Simulation summary

* orthorhombic Ga4 Hf3 N2 Ti9 [No. 69]: PBEsol ΔE_f -0.7 eV per atom
* CsNaTlBi [R3m], neutral Tl interstitial, 32-atom cell: r²SCAN (remark: doubtful) net spin magnetization integrated over the cell 0.341 μB, maximum local spin moment 0.050 μB
* tetragonal cadmium diarsenide (CdAs2) [No. 98], lithium atom occupying a cadmium lattice site, 1 in 8: LDA (remark: doubtful: it includes the strain energy of another functional's geometry) energy of substitution -0.3 eV
* tetragonal Au2 Ba1 Ga1 Mg1 [No. 119], silver atom occupying a gold lattice site, 1 in 10: r²SCAN+SOC electronic DOS in a window of about ±0.4 eV centered on the Fermi energy 0.502 states/eV per atom
* LaPTe, (010) film, about 8 Å thick (on the ordered crystal's own axes), with Se for the outermost Te: optB88-vdW valence band maximum below the vacuum level 4.2 eV
* tetragonal Ba1 La1 Sb1 [No. 139]: rVV10 electronic DOS in a window of about ±0.4 eV centered on the Fermi energy 1.176 states/eV per atom
* tetragonal Hf2 Nb1 Pd9 [No. 123], zirconium atom occupying a hafnium lattice site, 1 in 4: PBEsol+DMFT largest long-lived d-shell local moment in the paramagnetic state 0.718 μB, largest unscreened (instantaneous) d-shell local moment 1.868 μB
* orthorhombic Mo2 Se8 Ta1 W1 [No. 44], indium atom occupying a molybdenum lattice site, 1 in 4: rVV10 electronic DOS in a window of about ±0.4 eV centered on the Fermi energy 0.600 states/eV per atom
* tetragonal Ba2 La1 Rh1 [No. 129], yttrium atom occupying a barium lattice site (13-fold site), 1 in 16: r²SCAN (remark: doubtful: the cells may be in different spin or electronic states, so their differences needn't come from the stated change) unit-cell edge length c 20.01 Å, relative change in volume per atom -0.719 %
* Ba3TaNbTiO9 [P3m1]: PBEsol volume 13 Å³ per atom
* Zr2InN [P63/mmc], S substituting for N, 1 in 8: MACE-MPA-0 (machine-learned potential) energy of substitution 1.4 eV
* Ga4Al2P3As3 [Pm]: PBE0@PBE computed largest E_g near the Fermi energy 2.576 eV, computed highest occupied to lowest unoccupied eigenvalue gap 2.576 eV
* VCrMnGe [F-43m], (110) surface, 6.1 Å film: PBEsol (remark: doubtful) net magnetic moment μ 0.7 μ_B/atom
* orthorhombic barium orthosilicate [No. 62], bismuth atom occupying a silicon lattice site, 1 in 4: r²SCAN energy of substitution 8.7 eV
* Ir4Rh4Ni, (110) film, about 11 Å thick (on the ordered crystal's own axes): r²SCAN electronic DOS in a window of about ±0.2 eV centered on the Fermi energy 1.235 states/eV per atom
* monoclinic Ge1 Sb2 Se1 Te3 [No. 6]: HSE06@PBE computed band gap E_g 0.5 eV
* trigonal Cr3 Nb2 Ta2 [No. 156]: HISS computed band gap E_g 0.0 eV
* rhombohedral Ca1 P1 S3 [No. 148], 2D slab, 1 layer: rVV10 direction-averaged hole mass m_h (harmonic mean) 2.033 m₀
* tetragonal Ge2 Ru2 Y1 [No. 139], (100) slab, 4.2 Å film: PET-OMat-S (machine-learned potential) surface energy σ 1.7 J/m²
* tetragonal Fe1 Pt2 Zn1 [No. 123], (110) slab, 7.8 Å film: HSE06 (remark: doubtful: it includes the strain energy of another functional's geometry) surface energy σ 1.9 J/m²
* tetragonal Co3 Zn1 [No. 123], (110) slab, 7.1 Å film: PBEsol electronic DOS in a window of about ±0.2 eV centered on the Fermi energy 1.214 states/eV per atom, spin polarization near E_F -67.55 %, maximum local spin moment 1.820 μB
* sphalerite zinc telluride, cadmium atom occupying a zinc lattice site, 3.7% Cd: DD-RSH-CAM (remark: doubtful: the k-mesh, or the interpolation on it, may be too coarse) computed largest E_g near the Fermi energy 2.508 eV, computed highest occupied to lowest unoccupied eigenvalue gap 2.508 eV; vs measured: undoped ZnTe (cubic, F-43m): band gap 2.26 eV (300 K)
* hexagonal C1 N4 Nb3 Ti2 [No. 187], neutral missing carbon atom, 40-atom cell: r²SCAN electronic DOS in a window of about ±0.4 eV centered on the Fermi energy 0.402 states/eV per atom
* tetragonal As1 Mn1 Rb1 [No. 129]: r²SCAN electronic DOS in a window of about ±0.4 eV centered on the Fermi energy 0.324 states/eV per atom, maximum local spin moment 3.780 μB; vs measured: ordered moment 4.05 μB (powder, for Mn, 10.6 K, neutron diffraction)
* monoclinic Ga3 In3 S1 Se5 [No. 8], 2D slab, 1 layer: HISS computed min. direct gap 2.887 eV
* tetragonal Fe1 Mo1 Rh14 [No. 123], palladium atom occupying a rhodium lattice site (site 2 of 5), 1 in 28: r²SCAN (remark: doubtful) lattice constant a 5.392 Å, unit-cell edge length c 7.591 Å, average distance from the impurity site to the 12 nearest atoms 2.724 Å, relative change in volume per atom 0.249 %
* orthorhombic Co6 Fe1 Mn5 [No. 65], (010) slab, 6.0 Å film: PBEsol surface energy σ 2.8 J/m²
* La3 N6 Ta2, thin film exposing the (101) face, about 12 Å thick, with V for the outermost Ta: HSE06 computed band gap E_g 0.0 eV
* YPdZn [P31m], Au substituting for Zn, 1 in 9: r²SCAN electronic DOS in a window of about ±0.4 eV centered on the Fermi energy 0.615 states/eV per atom
* Ta2WN3 [P3], Ti substituting for W, 1 in 6: HSE06 electronic DOS in a window of about ±0.4 eV centered on the Fermi energy 0.259 states/eV per atom
* orthorhombic Mo1 Ta1 W2 [No. 71], (010) slab, 6.7 Å film: LDA work function φ 4.7 eV
* rhombohedral Al3 As4 Ga2 P1 [No. 160], (11-20) slab, 8.0 Å film: r²SCAN+rVV10 surface energy σ 0.9 J/m²